Computed values

formula, symmetry, system, expt., theory, remark, result
monoclinic CoIr3Pt8, C2/m, -, -, DFT (PBEsol), -, magnetization M 0.28 Bohr magnetons per atom
tetragonal magnesium boron nitride (Mg3BN3), P4/mmm, "input space group Pmmm, No. 47", Mg3BN3 (P63/mmc): volume 12.46 Å³/atom (diffraction), WC, -, atomic volume 10.9 Å³/atom
trigonal ordered In0.25Al0.75N, P3m1, 4 GPa, -, QSGW, -, calculated E_g^dir 3.510 eV
trigonal AlB2P2Sb, P3m1, -, -, revTPSS, -, reciprocal of the direction-averaged inverse hole effective mass 0.283 m0
tetragonal AgBaKSe4V, I-4, -, -, PET-OMat-S (machine-learned potential), -, lowest zone-center optical phonon frequency (negative if imaginary) 36.96 cm⁻¹
monoclinic AlIn2MgSr2, Cm, uniaxial strain ε = +1.5% along [010], -, PBEsol+D3(BJ), -, N(E) within ~0.2 eV of E_F 0.437 states/eV per atom
trigonal La3Se6Y, P3m1, -, -, HSE06 hybrid DFT, without LO-TO splitting, top zone-centre optical mode 198 cm⁻¹
V2ZrS5Te, P3m1, on the lattice of V2MoS5Te, -, r2SCAN+D3(BJ), -, calculated energy gap 0.00 eV
tetragonal MgRu2V, P4/mmm, -, -, DFT (PBEsol), without LO-TO splitting, top zone-centre optical mode 332 cm⁻¹
rhombohedral FeLiO6Pb2, R3, -, -, DFT (PBEsol), -, N(E) within ~0.2 eV of E_F 0.335 states/eV per atom; spin polarization near E_F -70.61 %; VRH shear modulus G 45.77 GPa; Hill-averaged Young's modulus 114.1 GPa; elastic constant C11 193.4 GPa; elastic constant C12 80.21 GPa
tetragonal ordered NiAl0.5Ga0.5, P4/mmm, constrained to the Pd2AlGa lattice, -, DFT (PBEsol), -, lowest zone-center optical phonon frequency (negative if imaginary) 67.55 cm⁻¹
tetragonal Co2In3Ni, P4/mmm, -, -, DFT (PBEsol), -, atomic volume 14.7 Å³/atom